ordered Zr₀.₂₅Ti₀.₇₅Si (Cm, monoclinic), uniaxial strain ε = -2% along [100] by HSE -> V/N 15.2 Å^3/atom
Ta-Au compound Ta₈Au (I4/mmm, tetragonal) by PET-OMat-S (machine-learned potential) -> V/N 18.2 Å^3/atom
chalcopyrite copper aluminum selenide (I-42d, tetragonal) by PET-OMAD-S (machine-learned potential) -> V/N 21.3 Å^3/atom; vs lab value: volume = 21.54 Å³/atom (diffraction)
KLiTe (potassium lithium telluride) (P-6m2, hexagonal) by SevenNet-0 (machine-learned potential) -> V/N 31.5 Å^3/atom; vs lab value: KLiTe (P4/nmm): volume = 30.12 Å³/atom (diffraction)
LaInSi (lanthanum indium silicide) (Pmmm, orthorhombic) by GGA-PBEsol -> V/N 24.5 Å^3/atom
Co-Ni-Mn compound CoNi₃Mn₂ (P3m1, trigonal) by MACE-MPA-0 (machine-learned potential) -> V/N 11.1 Å^3/atom
Mg₂Zn₅O₇ (magnesium zinc oxide) (R3m, rhombohedral) by r2SCAN+rVV10 -> V/N 11.7 Å^3/atom
Sr₂SnS₃Se (Ama2, orthorhombic) by r²SCAN -> V/N 28.4 Å^3/atom
Mg₂TeO₅ (Cmcm, orthorhombic) by rMS-RPBEl -> V/N 12.7 Å^3/atom
FePd3Al4 (P4/mmm) by HSE -> V/N 13.4 Å^3/atom
Ta-Nb-Ru-Pt compound Ta₂NbRu₆Pt₃ (C2/m, monoclinic), at 8 gigapascals by GGA-PBEsol -> V/N 14.2 Å^3/atom
ordered Sn₀.₅Ge₀.₂₅Si₀.₂₅ (Pmm2, orthorhombic), (001) in-plane biaxial strain of +0.75% by LDA -> V/N 26.6 Å^3/atom